{"compound": "Ruddlesden-Popper Ba3Zr2S7", "space_group": "P4_2/mnm", "method": "vdW-DF2", "formation enthalpy [eV/atom]": -2.11}
{"compound": "B2 HfCo", "space_group": "Pm-3m", "method": "BEEF-vdW, with its ensemble's spread", "formation enthalpy [eV/atom]": -0.36, "expt.": "formation enthalpy -95 kJ/mol, or -0.4923 eV/atom (experimental value quoted from Guo and Kleppa)"}
{"compound": "orthorhombic BiMn2O5", "space_group": "Pbam", "method": "vdW-DF3-opt2", "formation enthalpy [eV/atom]": -1.78}
{"compound": "argyrodite (Ag8GeS6)", "method": "revPBE+D3", "formation enthalpy [eV/atom]": -0.14, "expt.": "formation enthalpy -310 kJ/mol (298 K, EMF)"}
{"compound": "trigonal ZrSeS", "space_group": "P3m1", "method": "r2SCAN+D3", "formation enthalpy [eV/atom]": -1.68}
{"compound": "cubic Tl3VS4 (thallium vanadium sulfide)", "space_group": "I-43m", "method": "optB86b-vdW", "formation enthalpy [eV/atom]": -0.65}
{"compound": "orthorhombic CsBi3Se5", "space_group": "Pnma", "method": "vdW-DF3-opt2", "formation enthalpy [eV/atom]": -0.59}
{"compound": "cotunnite-type calcium dihydride", "method": "PBE", "formation enthalpy [eV/atom]": -0.57, "expt.": "formation enthalpy -186 kJ/mol, or -0.643 eV/atom (298 K, standard heat of formation)"}